cubic BAs (F-43m), at 12 GPa by PET-OMat-S (machine-learned potential) => volume 12.9 Å³ per atom; vs expt.: BAs (F-43m) at ambient pressure: volume = 13.63 Å³/atom (diffraction)
cubic BaCd3F8 (Pm-3m) by LDA => volume 13.9 Å³ per atom
trigonal Cu2Al3 (P-3m1) by PET-MAD-S 1.6 (machine-learned potential) => volume 14.6 Å³ per atom
fcc metallic lead by SevenNet-0 (machine-learned potential) => volume 32.0 Å³ per atom; vs expt.: volume = 30.32 Å³/atom (diffraction)
beta-PdCu, biaxial ε_∥ = +1.5%, (110) plane by PET-OMAD-S (machine-learned potential) => volume 13.2 Å³ per atom; vs expt.: unstrained PdCu (Pm-3m): volume = 13.34 Å³/atom (diffraction)
trigonal CSi3 (P3m1) by PBE => volume 14.9 Å³ per atom
RuO2 (P42/mnm), +1% uniaxial strain along [001] by PBEsol => volume 10.3 Å³ per atom; vs expt.: unstrained RuO2 (P42/mnm): volume = 10.45 Å³/atom (diffraction)
D022 VPt3 by PET-OMat-S (machine-learned potential) => volume 14.9 Å³ per atom; vs expt.: volume = 14.36 Å³/atom (diffraction)
tetragonal SrGe4 (I4/mmm) by WC => volume 22.8 Å³ per atom
tetragonal ZrTiC2 (P4/mmm), 1/1 superlattice by PBEsol => volume 11.4 Å³ per atom
tetragonal InAl2NAs2 (I-4m2), biaxial ε_∥ = +2%, (001) plane by PET-OMat-S (machine-learned potential) => volume 19.9 Å³ per atom
zinc-blende ZnSe (F-43m) by PBE => volume 23.7 Å³ per atom; vs expt.: volume = 22.55 Å³/atom (diffraction)
SrMg2Sb2 (P-3m1), +2% biaxial strain in the (0001) plane by WC => volume 30.5 Å³ per atom; vs expt.: unstrained SrMg2Sb2 (P-3m1): volume = 29.96 Å³/atom (diffraction)
hexagonal HfMoN2 (P-6m2) by PET-OMAD-S (machine-learned potential) => volume 10.5 Å³ per atom
In2GaN3 (P-3m1) by PET-OMat-S+D3(BJ) (machine-learned potential) => volume 11.7 Å³ per atom
tetragonal lanthanum oxychloride (P4/nmm), under 1.5 GPa by PBEsol => volume 18.6 Å³ per atom; vs expt.: LaOCl (P4/nmm) at ambient pressure: volume = 19.46 Å³/atom (diffraction)
zinc-blende ZnTe, +3% [111] uniaxial strain by PET-OMAD-S+D3(BJ) (machine-learned potential) => volume 27.4 Å³ per atom; vs expt.: unstrained ZnTe (F-43m): volume = 28.22 Å³/atom (diffraction)
Zr2CN (P4/mmm) by LDA => volume 12.0 Å³ per atom
InGaN2 (R3m), +1.5% uniaxial strain along [0001] by MACE-MPA-0 (machine-learned potential) => volume 14.0 Å³ per atom
NbIr2Al (P4/mmm) by LDA => volume 14.2 Å³ per atom
trigonal Ti2NbCN2 (P3m1) by r²SCAN => volume 10.1 Å³ per atom
wurtzite SiGe (P63mc), biaxial ε_∥ = +2.4%, (0001) plane by Tersoff (force field) => volume 22.1 Å³ per atom
CuAl4 (I4/m) by LDA => volume 14.5 Å³ per atom
fcc aluminum by PBEsol => volume 16.2 Å³ per atom; vs expt.: volume = 16.60 Å³/atom (diffraction)
rhombohedral germanium carbide (R-3m), biaxial ε_∥ = +2.4%, (0001) plane by GFN1-xTB (tight binding) => volume 13.4 Å³ per atom
zinc-blende ZnO, under 8 GPa by Tersoff (force field) => volume 11.2 Å³ per atom; vs expt.: ZnO (P63mc) at ambient pressure: volume = 11.90 Å³/atom (293 K, diffraction)
rock-salt zirconium mononitride (Fm-3m), under 16 GPa by optB88-vdW => volume 11.5 Å³ per atom; vs expt.: ZrN (Fm-3m) at ambient pressure: volume = 11.99 Å³/atom (diffraction)
B1 potassium fluoride by PET-OMAD-S (machine-learned potential) => volume 18.7 Å³ per atom; vs expt.: volume = 19.11 Å³/atom (diffraction)
wurtzite CdSe (P63mc), at 1 GPa by PET-MAD-S 1.6+D3(BJ) (machine-learned potential) => volume 27.8 Å³ per atom; vs expt.: CdSe (P63mc) at ambient pressure: volume = 28.05 Å³/atom (diffraction)
Ni3Si (Pm-3m) by LDA => volume 10.1 Å³ per atom
tetragonal beryllium sulphate (I-4), biaxial ε_∥ = -1.2%, (001) plane by PBEsol => volume 11.6 Å³ per atom; vs expt.: unstrained BeSO4 (I-4): volume = 11.59 Å³/atom (diffraction)
Zn2SSe (P-4m2), +1.5% biaxial strain in the (001) plane by PBEsol => volume 20.9 Å³ per atom